Computed values

NbPCl (P-6m2) was studied in LDA, where its density of electronic states g(E) within roughly 0.2 eV on either side of the Fermi level equals 0.486 states/eV per atom. Hf₂SnGeO₈ (Immm) ((100) plane strained biaxially by -0.5%) was studied in r²SCAN, where its mean atomic volume equals 11.6 Å³ per atom. A 2D slab of GeTe was studied in rev-vdW-DF2, where its ionization potential (IP) equals 4.41 eV. Within r²SCAN, L12 CoNi3 (Pm-3m) is found to have a C12 of 197.9 GPa, a C44 of 104.3 GPa, a largest atomic spin magnetic moment of 1.981 μ_B, a Poisson's ratio νH in the Hill approximation of 0.356, a vL (polycrystal) of 5.903 km s⁻¹ and a transverse elastic wave velocity in the polycrystal of 2.792 km s⁻¹. As measured, CoNi3 (alloy, Fm-3m) has an ordered moment of 1.9 μB (for Co, neutron diffuse scattering). Ag3Ga (Pm-3m) was studied in SevenNet-0 (machine-learned potential) (remark: without LO-TO splitting), where its highest phonon wavenumber at q = 0 (without LO–TO splitting) equals 142 1/cm. Within PBEsol, PdNiSi2 (Pmc21) (-2.4% uniaxial strain along [100], other dimensions held) is found to have an average nearest-neighbor distance ⟨dNN⟩ of 2.313 angstrom, a shortest Si–neighbor distance in the first coordination shell of 2.288 angstrom and a longest Si bond length in the first coordination shell of 2.663 angstrom. Within PET-OMAD-S (machine-learned potential), Nb₂Cr₂CN (P4mm) (-3% uniaxial strain parallel to [100]) is found to have an E(ε) − E(0) of 10.13 meV atom⁻¹ and an axial stress under uniaxial loading (tensile positive) of -10.16 GPa. Within r²SCAN+rVV10, RuO2 (P42/mnm) is found to have a mean atomic volume of 10.4 Å³ per atom. In the lab, it shows a volume of 10.45 Å³/atom (diffraction). Ga2AlAs3 (Cm) was studied in AM05, where its harmonic average of the effective mass of holes over crystal directions equals 0.132 m_0. Within r²SCAN, a sheet of HfSnZr2Te8 (remark: doubtful) is found to have a density of electronic states g(E) within roughly 0.2 eV on either side of the Fermi level of 0.237 states/eV per atom. Within PBE, CdZn₃S₃Se (Cm) ((001) plane strained biaxially by -0.8%) is found to have a low-frequency dielectric constant of 9.7. Within PBE+U, YFeVO₄ (P2₁/m) is found to have a largest atomic spin magnetic moment of 3.730 μ_B. A 2D slab of BiSbSe₃ was studied in HSE06 (remark: doubtful), where its ionization potential (IP) equals 5.95 eV. Within Stillinger-Weber (force field), a 2D slab of ordered WSe₀.₅Te₁.₅ (+0.75% in-plane uniaxial strain perpendicular to the shortest lattice vector) (remark: without LO-TO splitting) is found to have a highest phonon wavenumber at q = 0 (without LO–TO splitting) of 322 1/cm. LaScB₄C₄ (P4/m) (fixed LaYB₄C₄ cell) was studied in PBEsol, where its average nearest-neighbor distance ⟨dNN⟩ equals 1.767 angstrom and its average distance from the Sc site to its 16 nearest neighbors equals 2.745 angstrom. Within SevenNet-l3i5 (machine-learned potential), Na₂ZnVO₄ (P-6m2) is found to have a frequency of the lowest Γ-point optical mode (negative values denote imaginary frequencies) of 51.79 1/cm.